DFT results

At the r2SCAN+D3(BJ) level, a neutral nitrogen-site vacancy (VN) (site 1 of 2) in ScInAlN3 in C2/c, #15 (36-atom simulation cell, with respect to the elemental phases) shows a formation enthalpy of 3.68 eV.
According to PBEsol, silicon at the molybdenum position (SiMo) in β-ZnMoO4 (1 of 4 replaced) has a total spin moment m_s of the cell of 2 μB and a largest atomic spin magnetic moment of 0.484 μB.
At the PBE0-1/3 level, Al2SeS2 in Cc, #9 (remark: doubtful: it includes the strain energy of another functional's geometry) shows a mixing energy relative to Al2S3 and Al2Se3 in the Imm2 structure of 4.749 meV per atom.
According to PET-OMat-S (machine-learned potential), hafnium at the zirconium position (HfZr) in Zr2AgSe4 in I4_1/amd, #141 (1 of 8 replaced) has a substitution energy of 0.13 eV.
At the PBEsol level, a neutral O interstitial in VAu in P4/nmm (32-atom cell, from the pure elements) shows a formation enthalpy of 1.80 eV.
According to mBEEF, HfNb4C3 in P63/mmc (remark: doubtful: it includes the strain energy of another functional's geometry) has a formation energy from the elements of -0.49 eV/atom.
At the BEEF-vdW level, neutral platinum on the nickel site (PtNi) (site 3 of 3) in CoPt3Ni2 in C2/m, #12 (36-atom host supercell) shows a density of states within about 0.4 eV of the Fermi energy of 1.268 states/eV per atom, a spin polarisation in the vicinity of the Fermi level of -45.24 %, a total spin moment m_s of the cell of 26.32 μB and a largest atomic spin magnetic moment of 1.954 μB.
At the PBEsol+DMFT level, a neutral C vacancy in Zr2VCN2 in P3m1 (24-atom cell) shows a maximum PM-phase persistent d-shell moment of 0.554 μB and a maximum equal-time d-shell moment of 1.891 μB.
At the r2SCAN level, Mg2CdZnSe4 in P3m1, #156 shows a formation energy from the elements of -1.12 eV/atom.
According to PBEsol, VIrGa in P-62m, #189 has a minimum optical phonon frequency ω_min at the Γ point (imaginary modes negative) of 83.37 cm-1.
According to LDA, a neutral Rh vacancy in YRhBi2 in P4/nmm (32-atom cell) has a density of states within about 0.4 eV of the Fermi energy of 0.638 states/eV per atom.
At the PBEsol level, Sc4In2Al2ON7 in R3m, #160 (pair in the far arrangement) (remark: doubtful: the cell, or its vacuum, may be too small for this result) shows a pair interaction energy (negative = attractive) of 0.526 eV.
At the PBEsol level, a (010) film of TiV6Mo5 (film thickness ~13 Å, {110}-oriented with respect to the parent cubic axes, Ta in place of the outermost V) shows a calculated E_gap of 0.00 eV.
According to HSE06, Ge5Si in C2/m, #12 has a calculated E_gap of 0.91 eV.
According to HLE17, Zr2CuAuIn2 in P-4m2, #115 has a calculated E_gap of 0.00 eV.
At the r2SCAN+rVV10 level, L12 ScRh3 shows a formation energy from the elements of -0.65 eV/atom. In the lab, it shows a formation enthalpy of -207 kJ/mol (give or take 0.015, by direct synthesis calorimetry).